CdTi (space group #129) | PBE | volume: 19.2 Å³/atom; vs measured: volume = 18.88 Å³/atom (diffraction)
InGa5P3As3 (space group P31m) | PET-OMat-S (machine-learned potential) | volume: 23.2 Å³/atom
α-gallium phosphate | PBE | volume: 13.6 Å³/atom; vs measured: volume = 12.60 Å³/atom (173 K, diffraction)
Ta2YLaO8 (space group #3) | PBE | volume: 13.4 Å³/atom
CaCo2As2 (space group I4/mmm) | PBE | volume: 16.6 Å³/atom
AlGaP2 (space group P-4m2) | PET-MAD-S 1.6 (machine-learned potential) | volume: 20.4 Å³/atom
ordered Al0.75In0.25 (space group #221) | rSCAN | volume: 18.5 Å³/atom
cubic germanium telluride (space group #225) | PBEsol | volume: 25.6 Å³/atom; vs measured: volume = 27.27 Å³/atom (diffraction)
TiSeTe (space group #156) | PBE+D3(BJ) | volume: 22.9 Å³/atom
TiPdGe (space group P-62m) | CHGNet 0.3.0 (machine-learned potential) | volume: 15.9 Å³/atom; vs measured: volume = 15.52 Å³/atom (293 K, diffraction)
SnGePCl (space group #31) | rev-vdW-DF2 | volume: 24.8 Å³/atom
WMo2NbSe8 (space group #25) | r²SCAN+D3(BJ) | volume: 20.8 Å³/atom
TiSb2 (space group I4/mcm) | PBE | volume: 21.9 Å³/atom; vs measured: volume = 21.51 Å³/atom (293 K, diffraction)
SnRbCsCl6 (space group #216) | PBEsol | volume: 29.8 Å³/atom
NbTaO5 (space group #8) | PBEsol+U | volume: 13.8 Å³/atom
Si3Ge2Sn (space group #44) | PET-OMAD-S (machine-learned potential) | volume: 23.0 Å³/atom
LiCuS2 (space group Pnnm) | MACE-MPA-0 (machine-learned potential) | volume: 17.0 Å³/atom
Mn2GaB (space group Pmn21) | SevenNet-l3i5 (machine-learned potential) | volume: 11.0 Å³/atom
W2MoSi6 (space group C2/m) | PBEsol | volume: 13.3 Å³/atom
Al4BAs5 (space group #160) | PET-OMat-S (machine-learned potential) | volume: 21.7 Å³/atom
Zr4CN3 (space group #65) | PET-OMAD-S (machine-learned potential) | volume: 12.0 Å³/atom
Ti4ZrHfN6 (space group #6) | MACE-MPA-0 (machine-learned potential) | volume: 10.5 Å³/atom
CdHgSe2 (space group P-4m2) | PBE | volume: 30.3 Å³/atom
Mo3Co3W2 (space group #5) | MACE-MPA-0 (machine-learned potential) | volume: 13.8 Å³/atom